SevenNet-0 (machine-learned potential) gives LaNiHgSi [#65] a volume per atom of 21.0 Å^3/atom. In experiments on ZrO2 (P21/c), the volume is 11.73 Å³/atom (298 K, diffraction). LDA predicts that anatase-type ZrO2 has a volume per atom of 13.9 Å^3/atom. Experimentally, K (Im-3m) at ambient pressure has a volume of 71.77 Å³/atom (66 K, diffraction). AM05 gives K [Im-3m] (at 2 GPa) a volume per atom of 52.1 Å^3/atom. LDA predicts that Mg2ZnO3 [#156] has a volume per atom of 11.5 Å^3/atom.